First-principles data

half-Heusler YPtSb, structure relaxed at the r²SCAN level | HLE17 | computed band gap: 0.08 eV [expt.: band gap = 0.16 eV (high-temperature resistivity)]
Pr3Ga3Ge2O10S3 (P-62c) | PBE0 (remark: 4f levels left out) | computed band gap: 5.30 eV
CsNbB2O6 (Pmn21), on the r2SCAN structure | r2SCAN0 | computed band gap: 5.92 eV
La3CuGeSe7 (P63), on the r2SCAN+rVV10 structure | hybrid DFT (HSE06) | computed band gap: 2.16 eV [expt.: band gap = 2.0 eV (hexagonal, approximate value)]
gillespite I (BaFeSi4O10) | hybrid DFT (HSE06) | computed band gap: 4.37 eV
AgIO3 (Pca21), on the r2SCAN+rVV10 structure | CAM-B3LYP | computed band gap: 6.94 eV [expt.: band gap = 3.4 eV (approximate value)]
BeSO4 (I-4) | r2SCANh | computed band gap: 8.92 eV
tetragonal ThOSe (No. 129) | HSE06+D3 | computed band gap: 1.39 eV [expt.: band gap = 1.65 eV (single crystal, single-crystal optical absorption)]
monoclinic InTaO4, structure relaxed at the r²SCAN level | LC-ωPBE | computed band gap: 10.94 eV
orthorhombic RbY(TeO3)2 (No. 62), structure relaxed at the r²SCAN level | r2SCANh | computed band gap: 4.19 eV
orthorhombic CsYZnSe3 (No. 63) | rVV10 | computed band gap: 1.92 eV [expt.: band gap = 2.29 eV (orthorhombic, single crystal, (001) face)]
monoclinic K2Si2O5 (No. 9) | hybrid DFT (HSE06) | computed band gap: 6.10 eV